Compound & Symmetry & System & measured & Method & Remark & Result \\
\hline
Ir2S3 & Pbcn & on the r2SCAN structure & formation enthalpy = -234 kJ/mol & RPA & - & formation energy -0.44 eV/atom \\
NaCl-type GdN & - & - & formation enthalpy = -331 kJ/mol (rock salt) & r2SCAN+rVV10 & - & formation energy -1.86 eV/atom \\
Eu₃Sb₄S₉ & Pnma, orthorhombic & - & - & r2SCAN+D3 & - & formation energy -1.16 eV/atom \\
beta-Nb₃Br₈ & - & - & a = 7.08, c = 38.975 Å (β) & vdW-DF-cx & - & lattice constant a 7.042 Å; lattice constant c 38.733 Å \\
Au & Fm-3m & - & a = 4.07 Å (face-centered cubic, 293 K, printed as angstrom, possibly old kX scale) & AM05 & - & lattice constant a 4.079 Å \\
Rb3Sb2Br9 & P-3m1 & - & volume = 37.89 Å³/atom (diffraction) & LAK & - & volume 37.1 Å³/atom \\
yellow-phase CsPbI₃ & - & - & a = 8.864, b = 12.484, c = 8.578 Å (295 K, diffraction, on the paper's own axes) & HSE06 hybrid DFT & - & lattice constant a 10.695 Å; lattice constant b 4.850 Å; lattice constant c 18.163 Å \\
rock-salt NaF & Fm-3m, cubic & - & zone-centre TO phonon = 244 cm⁻¹ (cubic) & PET-OMAD, harmonic, on a structure that the potential relaxed and DFT didn't & - & TO phonon at Γ 237 cm⁻¹ \\
chalcostibite CuSbS₂ & - & - & a = 6.021, b = 3.802, c = 14.501 Å (orthorhombic chalcostibite, powder XRD, on the paper's own axes) & BLYP & - & lattice constant a 6.330 Å; lattice constant b 3.934 Å; lattice constant c 15.462 Å \\
ScNi & Pm-3m, cubic & - & formation enthalpy = -89.3 kJ/mol (give or take 0.024, by direct synthesis calorimetry) & GGA-PBEsol & - & formation energy -0.51 eV/atom \\
ZrGeTe4 & Cmc21 & - & - & GGA-PBEsol & - & formation energy -0.52 eV/atom \\
alpha-Bi₂Mo₃O₁₂ & - & - & band gap = 2.88 eV & AM05 & - & calculated least direct gap 2.63 eV \\
gamma-CuBr & F-43m & - & a = 5.69 Å (zinc blende, 300 K, X-ray diffraction) & optB88-vdW & - & lattice constant a 5.709 Å \\
NaSb & P2₁/c, monoclinic & - & a = 6.8, b = 6.34, c = 12.48 Å (experimental cell quoted from Crystal Structures 1, on the paper's own axes) & vdW-DF3-opt2 & - & lattice constant a 6.741 Å; lattice constant b 6.323 Å; lattice constant c 12.384 Å; cell angle β 117.18 degrees \\
MgBr₂ & P-3m1, trigonal & - & formation enthalpy = -524.3 kJ/mol (hexagonal, 298 K) & r2SCAN+D4 & - & formation energy -1.73 eV/atom \\
gamma-AgI & - & - & refractive index = 2.22 (sphalerite, at 589 nm); AgI (iodyrite, P63mc): size of the birefringence = 0.01 (single crystal, at 589 nm) & r2SCAN+D3 & of the electrons alone, at long wavelengths & refractive index 2.17; birefringence 0.000 \\